First-principles data

crystal & symmetry & system & expt. & theory & calculated band gap [eV] \\
\hline
PtSn$_4$ & Ccce, orthorhombic & (001) surface plane, film 6.4 angstroms in thickness & bulk PtSn4 (orthorhombic PtSn4 type, Ccce): band gap = 0 eV (metallic, no gap) & DFT (LDA) & 0.00 \\
SrB6 & Pm-3m & (110) surface, 11.8 Å film & bulk SrB6 (cubic hexaboride, Pm-3m): band gap = 1.15 eV (single crystal, ARPES) & DFT-HSE06 & 0.00 \\
ZnSiN$_2$ (zinc silicon nitride) & R3m, rhombohedral & (11$\bar{2}$0) surface plane, film 7.7 angstroms in thickness & - & HSE06@PBE & 2.50 \\
AlBAs$_2$ & R3m, rhombohedral & - & - & DFT-HSE06 & 1.19 \\